Calculated properties

DFT-r2SCAN run on BaRh₂Al₅ (Immm, orthorhombic) finished: hyperbolic bandwidth = 0.00 eV, mean imaginary part of the interband dielectric function from 800 to 2500 nm = 33
DFT-r2SCAN run on PaIrS4 (Cccm) finished: CBM effective mass = 1.30 m₀
DFT-r2SCAN run on Ta₂Nb₅Pd₂ (P1̄, triclinic) finished: imaginary part of the interband dielectric function at 3 eV = 18, imaginary part of the interband dielectric function at 5 eV = 13
r²SCAN+U+rVV10 run on TlFeBr4 (Pnna) finished: AFM–PM transition temperature T_N = 18 K, mean-field ordering temperature = 26 K, Θ_CW = -48 K, energy width of the spin-wave spectrum = 3.8 meV
DFT-r2SCAN run on Co₃Te₂Se₂ (C2/m, monoclinic) finished: 11 component of the elastic stiffness tensor in Voigt notation = 133 GPa, 12 component of the elastic stiffness tensor in Voigt notation = 56.8 GPa, 13 component of the elastic stiffness tensor in Voigt notation = 34.1 GPa, 22 component of the elastic stiffness tensor in Voigt notation = 165 GPa, 23 component of the elastic stiffness tensor in Voigt notation = 47.5 GPa, 33 component of the elastic stiffness tensor in Voigt notation = 119 GPa
DFT-r2SCAN run on Co₂Ir₃ (R3̄m, rhombohedral) (remark: metallic, and in good metals electrons carry most of the heat) finished: bulk modulus divided by modulus of rigidity = 1.71, longitudinal wave velocity = 5.50 km/s, transverse elastic wave velocity v_t = 3.16 km/s, mean sound speed = 3.50 km/s, T_D = 443 K, minimum phonon thermal conductivity = 1.2 W m-1 K-1
DFT-r2SCAN run on V3CoNi2 (P4/mmm) finished: shear modulus of elasticity = 78.5 GPa, Young's modulus = 209 GPa, Poisson's ratio = 0.33, ρ = 7.85 g/cm^3, bulk modulus of elasticity = 206 GPa, universal anisotropy index A^U = 4.1
DFT-r2SCAN run on Cu3As (Pm-3m) finished: volume per atom = 12.7 Å³ per atom; vs lab value: Cu3As (P-3c1): volume = 13.48 Å³/atom (diffraction)